| Formula | Space group | System | Method | Remark | Result | lab value |
|---|---|---|---|---|---|---|
| Cd$_{3}$Cu$_{2}$LiMg$_{2}$ | C222 | - | PBEsol | - | lowest zone-centre optic mode frequency (negative when imaginary) 48.20 1/cm | - |
| N$_{2}$V$_{2}$WZr | Pmma | - | HSE06 | doubtful: it includes the strain energy of another functional's geometry | ΔE relative to the P4mm configuration -57.89 meV atom⁻¹ | - |
| Zr4NiGaN2 | P-6m2 | +1.5% biaxial strain in the (0001) plane | PBEsol | - | volume 15.3 A^3/atom | - |
| FeGa$_{2}$Nb$_{2}$ | P4/mbm | - | r²SCAN | - | density of electronic states g(E) within roughly 0.2 eV on either side of the Fermi level 0.446 states/eV per atom; spin polarization ratio near the Fermi energy -3.27 %; largest local spin magnetic moment μ$_{spin}$ 2.857 μB | - |
| CoPd$_{5}$ | Cmmm | - | r²SCAN | - | net magnetization 0.65 Bohr magnetons per atom | - |
| Hf$_{2}$O$_{8}$TiV | C222 | biaxially strained by -1% in the (100) plane | r²SCAN | doubtful: the cells may be in different spin or electronic states, so their differences needn't come from the stated change | shortest bond length from V to its first coordination sphere 1.949 Å; distance from vanadium to the furthest atom in its first coordination sphere 1.949 Å | - |
| C$_{3}$H$_{3}$BrO$_{2}$ | Cmc2$_{1}$ | at 2 GPa | vdW-DF-C09 | - | orientationally averaged effective hole mass (harmonic average) 4.103 m_e | - |
| C3H3BrN2O3 | P21/m | - | r²SCAN+rVV10 | - | calculated minimum direct band gap 3.260 eV | - |
| 1T-NbS$_{2}$ | - | - | r²SCAN+D3(BJ) | - | bulk modulus B 48 GPa | NbS2 (3-layer polytype, R3m): bulk modulus = 57 GPa (powder X-ray diffraction in a diamond anvil cell to 14 GPa) |
| Cd3HgSe2Te2 | Amm2 | - | PBEsol | doubtful: the gap is so narrow that the bands may be crossed or inverted | calculated minimum direct band gap 0.029 eV | - |
| Al$_{4}$CoLa | Cmcm | - | vdW-DF3-opt2 | - | calculated band gap 0.00 eV | - |
| GeNiTi | P-62m | biaxially strained by -1.6% in the (10-10) plane | PET-MAD-S 1.6 (machine-learned potential) | - | volume 13.5 A^3/atom | - |
| Br$_{6}$CsKRe | F-43m | - | LDA+U | not the ground state | net magnetization 0.33 Bohr magnetons per atom | - |
| FeMn$_{2}$Sn | P4/mmm | - | MACE-MPA-0 (machine-learned potential) | without LO-TO splitting | ω$_{max}$(Γ) 205 1/cm | - |
| PbPt$_{6}$Ta | P4/mmm | - | HSE06 | - | bulk modulus B 219 GPa | - |
| Fe$_{2}$Sn$_{2}$Y | I4/mmm | - | LDA | - | net magnetization 0.98 Bohr magnetons per atom | - |
| Pt$_{2}$S$_{4}$Se$_{2}$W | P3m1 | - | rev-vdW-DF2 | - | spectral reflectance at 589 nm 43.32 %; index of refraction at 589 nm 3.496; extinction coefficient at 589 nm 2.111; index of refraction at 193 nm 1.896; extinction coefficient at 193 nm 1.985 | - |
| Cd$_{8}$S$_{5}$SeTe$_{2}$ | P2/m | - | r²SCAN | - | density of electronic states g(E) within roughly 0.4 eV on either side of the Fermi level 0.142 states/eV per atom | - |
| Pb$_{3}$SeSi | Imma | - | r²SCAN | - | volume 30.7 A^3/atom | - |
| AgI$_{4}$Li$_{2}$Na | I-42m | - | r²SCAN+D3(BJ)-ATM | - | volume 35.3 A^3/atom | - |
| Bi$_{2}$CaO$_{6}$Ti | R3 | - | AM05 | doubtful | orientationally averaged effective hole mass (harmonic average) 2.938 m_e | - |
| CCl$_{2}$OS | P2$_{1}$/c | - | SevenNet-l3i5+D3(BJ) (machine-learned potential) | doubtful: it relaxed to a cell whose proportions differ from the given one's by over 8% | formation energy per atom -0.51 eV atom⁻¹ | - |
| Ag$_{2}$Co$_{2}$In$_{3}$Sb$_{3}$ | P3m1 | - | PBEsol+DMFT | - | maximum PM-phase persistent d-shell moment 0.186 μB; largest instantaneous d-shell magnetic moment 1.364 μB; m*/m$_{band}$ 1.232 | - |
| C$_{6}$H$_{12}$N$_{2}$Te$_{4}$Sn | C2/c | - | r²SCAN+rVV10 | - | orientationally averaged effective hole mass (harmonic average) 0.959 m_e | - |